DFT results

r²SCAN run on BiCuS2 in Pnma finished: volume = 22.0 Å³/atom; vs experiment: volume 21.85 Å³/atom (diffraction)
r²SCAN run on orthorhombic Sc2Mo3O12 finished: volume = 18.2 Å³/atom
r2SCAN+rVV10 run on rhombohedral Ca4PdO6 in R-3c finished: volume = 12.5 Å³/atom
r²SCAN run on Sr2Zn7Al in P-4m2 finished: volume = 20.1 Å³/atom
HSE06 run on rhombohedral YBO3 in R-3c finished: volume = 11.9 Å³/atom; vs experiment: YBO3 (Cmcm): volume 10.89 Å³/atom (diffraction)
r2SCAN+U run on triclinic Ba3SrMo4O16 in P1 finished: volume = 16.2 Å³/atom
r²SCAN run on rhombohedral LuBiO2 in R-3m finished: volume = 17.5 Å³/atom
r²SCAN run on LaInS3 in Pnma finished: volume = 22.2 Å³/atom
r2SCAN+rVV10 run on antifluorite Na2S finished: volume = 22.7 Å³/atom; vs experiment: volume 23.39 Å³/atom (diffraction)
r²SCAN run on BaY3F11 in P-1 finished: volume = 13.5 Å³/atom
r²SCAN run on monoclinic CuNbTe2 in P2_1/m finished: volume = 22.7 Å³/atom
r²SCAN run on CrB-type CaSi in Cmcm finished: volume = 23.7 Å³/atom; vs experiment: volume 24.22 Å³/atom (diffraction)
r²SCAN run on Pr2Ni3Rh in R-3m finished: volume = 16.8 Å³/atom
r2SCAN+U run on tetragonal perovskite PbTiO3 finished: volume = 13.2 Å³/atom; vs experiment: volume 12.68 Å³/atom (298 K, diffraction)
r²SCAN run on orthorhombic LiPd8Sb2 in Immm finished: volume = 16.2 Å³/atom
r²SCAN run on monoclinic CaCe2N3 in C2/m finished: volume = 16.1 Å³/atom